With DFT (r2SCAN), we obtain for the (010) surface of Co2AgCu2Al5 (Cm) (8.0 Å film) an average DOS within approximately ±0.2 eV of the Fermi level of 0.440 states/eV per atom.
With r2SCAN+rVV10, we obtain for the (101̄0) hexagonal YNi₂In surface (P6₃/mmc) (3.8 Å thick film) an average DOS within approximately ±0.2 eV of the Fermi level of 0.702 states/eV per atom.
Calculations on the (001) monoclinic Sc₃Zn₄Al₂ surface (C2/m) (14.5 Å thick film) with r2SCAN+D3(BJ)-ATM yield an average DOS within approximately ±0.2 eV of the Fermi level of 0.503 states/eV per atom.
With DFT (PBEsol), we obtain for the (112̄0) trigonal TaAlN₂ surface (P3m1) (7.8 Å thick film) an average DOS within approximately ±0.2 eV of the Fermi level of 0.321 states/eV per atom.
Calculations on tetragonal PtNiSi (P4/nmm) with DFT (LDA) yield an average DOS within approximately ±0.2 eV of the Fermi level of 0.115 states/eV per atom.
Calculations on monoclinic Hf₂Ni₂Zn₃ (C2/m) with TASK yield an average DOS within approximately ±0.2 eV of the Fermi level of 0.450 states/eV per atom.
Calculations on the (10-10) surface of Y2Rh3Si (P63/mmc) (9.5 Å film) with DFT (PBEsol) yield an average DOS within approximately ±0.2 eV of the Fermi level of 0.705 states/eV per atom.
With PBEsol+SOC, we obtain for tetragonal Fe₅AlSi₄ (P4/mmm) an average DOS within approximately ±0.2 eV of the Fermi level of 0.351 states/eV per atom.
Calculations on the (110) tetragonal ZrV₂Ru₃ surface (P4/mmm) (8.4 Å thick film) with DFT (PBEsol) yield an average DOS within approximately ±0.2 eV of the Fermi level of 1.203 states/eV per atom.
With DFT (r2SCAN), we obtain for YGaGe (P3m1) an average DOS within approximately ±0.2 eV of the Fermi level of 0.148 states/eV per atom.
With r2SCAN+D3(BJ)-ATM, we obtain for the (10-10) surface of Y3CuAl5 (P-62m) (18.1 Å film) an average DOS within approximately ±0.2 eV of the Fermi level of 0.387 states/eV per atom.
With DFT (r2SCAN), we obtain for the (110) tetragonal ScHfCo₂ surface (P4/mmm) (8.8 Å thick film) an average DOS within approximately ±0.2 eV of the Fermi level of 0.588 states/eV per atom, a DOS spin polarization near EF of -5.37 % and a highest spin moment of any atom of 1.320 Bohr magnetons.
With DFT (r2SCAN), we obtain for a film with its surfaces parallel to the (100) planes of La₂SnSe₅ (ca. 12 Å thick, in the ordered crystal's own setting) an average DOS within approximately ±0.2 eV of the Fermi level of 0.115 states/eV per atom.
With hybrid DFT (HSE06), we obtain for the (101̄1) rhombohedral Rh₂Ni₃ surface (R3̄m) (6.7 Å thick film) an average DOS within approximately ±0.2 eV of the Fermi level of 0.392 states/eV per atom, a DOS spin polarization near EF of -22.81 % and a highest spin moment of any atom of 1.263 Bohr magnetons.
With DFT (r2SCAN), we obtain for the (101) surface of ThCr2Si2-type BaRu2As2 (I4/mmm) (11.8 Å film) an average DOS within approximately ±0.2 eV of the Fermi level of 0.562 states/eV per atom.
With DFT (r2SCAN), we obtain for the (110) surface of Y2PdAg (P4/mmm) (5.0 Å film) an average DOS within approximately ±0.2 eV of the Fermi level of 0.929 states/eV per atom.
With r2SCAN+D3(BJ), we obtain for the (110) tetragonal Y₄HfRh₅ surface (P4/mmm) (4.7 Å thick film) (remark: doubtful) an average DOS within approximately ±0.2 eV of the Fermi level of 0.646 states/eV per atom.
With DFT (r2SCAN), we obtain for a film with its surfaces parallel to the (101̄0) planes of Pd₂Ga₂Al (ca. 11 Å thick, in the ordered crystal's own setting) an average DOS within approximately ±0.2 eV of the Fermi level of 0.367 states/eV per atom.
With DFT (LDA), we obtain for HfZr4Zn (P4/mmm) an average DOS within approximately ±0.2 eV of the Fermi level of 1.337 states/eV per atom.
With DFT (r2SCAN), we obtain for the (010) monoclinic PtPdSi₂ surface (P2₁/m) (3.6 Å thick film) an average DOS within approximately ±0.2 eV of the Fermi level of 0.611 states/eV per atom.
With WC, we obtain for the (110) tetragonal Y₅CuIn₄ surface (P4/mmm) (4.9 Å thick film) an average DOS within approximately ±0.2 eV of the Fermi level of 1.016 states/eV per atom.
With DFT (r2SCAN), we obtain for a (100) film of MgZn3O4 (about 11 Å thick, with Cu for the outermost Zn) an average DOS within approximately ±0.2 eV of the Fermi level of 0.189 states/eV per atom, a DOS spin polarization near EF of -56.03 % and a highest spin moment of any atom of 0.677 Bohr magnetons.
With DFT (LDA), we obtain for the (100) tetragonal CrIr₂Rh surface (I4̄m2) (7.5 Å thick film) an average DOS within approximately ±0.2 eV of the Fermi level of 1.310 states/eV per atom, a DOS spin polarization near EF of 24.42 % and a highest spin moment of any atom of 3.035 Bohr magnetons.
Calculations on tetragonal NiGe₄ (P4/nbm) with DFT (LDA) (remark: doubtful) yield an average DOS within approximately ±0.2 eV of the Fermi level of 0.358 states/eV per atom.
Calculations on the (001) surface of Zr2IrP (P21/m) (7.1 Å film) with DFT (LDA) yield an average DOS within approximately ±0.2 eV of the Fermi level of 0.475 states/eV per atom.
Calculations on the (101) tetragonal V₅GaGe₂ surface (I4/mcm) (4.3 Å thick film) with hybrid DFT (HSE06) yield an average DOS within approximately ±0.2 eV of the Fermi level of 0.660 states/eV per atom.
Calculations on the (100) surface of CaY2O2 (I4/mmm) (3.9 Å film) with DFT (r2SCAN) (remark: doubtful) yield an average DOS within approximately ±0.2 eV of the Fermi level of 0.844 states/eV per atom.
With rMS-RPBEl, we obtain for LiMgPtSb (F-43m) an average DOS within approximately ±0.2 eV of the Fermi level of 0.118 states/eV per atom.
Calculations on the (100) surface of Fe4Pt2Pd3 (C2/m) (8.0 Å film) with DFT (PBEsol) yield an average DOS within approximately ±0.2 eV of the Fermi level of 1.059 states/eV per atom, a DOS spin polarization near EF of -65.21 % and a highest spin moment of any atom of 3.155 Bohr magnetons.
With GAM, we obtain for a film with its surfaces parallel to the (112̄0) planes of Ba₂PdGe (~9 Å thick, indexed on the ordered crystal's axes, outermost Pd replaced by Pt) an average DOS within approximately ±0.2 eV of the Fermi level of 1.020 states/eV per atom.
As measured, CrGa2Sb2 (orthorhombic Iba2) has an ordered moment of 1.5 μB (ceramic, for Cr, SQUID magnetometry). With optB86b-vdW, we obtain for orthorhombic CrGa₂Sb₂ (Ibam) an average DOS within approximately ±0.2 eV of the Fermi level of 0.198 states/eV per atom, a DOS spin polarization near EF of -3.90 % and a highest spin moment of any atom of 1.952 Bohr magnetons.
Calculations on a film with its surfaces parallel to the (110) planes of ZrAg₄ (approx. thickness: 14 Å, orientation: {210} (parent cubic basis)) with DFT (PBEsol) yield an average DOS within approximately ±0.2 eV of the Fermi level of 0.415 states/eV per atom.